Computed values

A freestanding sheet of MoPtSe2Te2 was studied in MACE-MPA-0 (machine-learned potential), where its enthalpy of formation equals -0.30 eV/atom. Within PBE, PtTe [P63/mmc] (remark: doubtful) is found to have an enthalpy of formation of -0.16 eV/atom. Within r²SCAN, Ba2ZrTiO6 [#225] (remark: doubtful: it includes the strain energy of another functional's geometry) is found to have an enthalpy of formation of -3.52 eV/atom. Si3C2Ge [#8] was studied in r²SCAN, where its enthalpy of formation equals 0.16 eV/atom. Within MACE-MPA-0 (machine-learned potential), La2Ta2O9 [#12] is found to have an enthalpy of formation of -3.06 eV/atom. Within r²SCAN+rVV10, yttrium orthotantalate [#14] (remark: doubtful: it includes the strain energy of another functional's geometry) is found to have an enthalpy of formation of -3.63 eV/atom. Experiment gives YTaO4 (M' monoclinic, P2/c) a formation enthalpy of -2067 kJ/mol, or -3.571 eV/atom (powder, 298 K, oxide melt solution calorimetry with literature oxide enthalpies). InGa2Sb3 [P3m1] was studied in LDA, where its enthalpy of formation equals -0.10 eV/atom. BaSrSbCl [#123] was studied in PBEsol, where its enthalpy of formation equals -1.60 eV/atom. Within r²SCAN, Li2VSe2 [#115] (remark: doubtful: it includes the strain energy of another functional's geometry) is found to have an enthalpy of formation of -1.05 eV/atom. Within SevenNet-0 (machine-learned potential), Mg2ZrTiO6 [#123] is found to have an enthalpy of formation of -2.47 eV/atom. Within PBEsol, Li8HfO6 [R-3] is found to have an enthalpy of formation of -2.31 eV/atom. Within PBE+D3(BJ), Sn2S3Se [#8] (Cm configuration, 33% heteroatomic pairs) is found to have an enthalpy of formation of -0.48 eV/atom. Within SevenNet-0 (machine-learned potential), VMo7N8 [#156] is found to have an enthalpy of formation of -0.56 eV/atom. La2AsN [#123] was studied in r²SCAN, where its enthalpy of formation equals -1.33 eV/atom. Within LDA, TiVO4 [#65] (remark: doubtful: it includes the strain energy of another functional's geometry) is found to have an enthalpy of formation of -3.05 eV/atom. Within PBEsol, Sn3GeSi2N8 [#6] (remark: doubtful) is found to have an enthalpy of formation of -0.19 eV/atom.